{"compound": "CdI2-type silicon disulfide", "system": "biaxially strained by -1.5% in the (0001) plane", "observed": "unstrained SiS2 (I-42d): volume 21.34 Å³/atom (diffraction)", "method": "r2SCAN+D3(BJ)", "V/N [Å³/atom]": 17.7}
{"compound": "Sc2PbSnO6", "space_group": "R3", "system": "+1% biaxial strain in the (0001) plane", "method": "SevenNet-l3i5 (machine-learned potential)", "V/N [Å³/atom]": 13.6}
{"compound": "cubic beryllium mercury sulfide BeHg3S4", "space_group": "P-43m, cubic", "method": "DFT (PBEsol)", "V/N [Å³/atom]": 22.1}
{"compound": "Ge2Bi2Se5", "space_group": "R3m", "method": "r2SCAN+rVV10", "V/N [Å³/atom]": 26.6}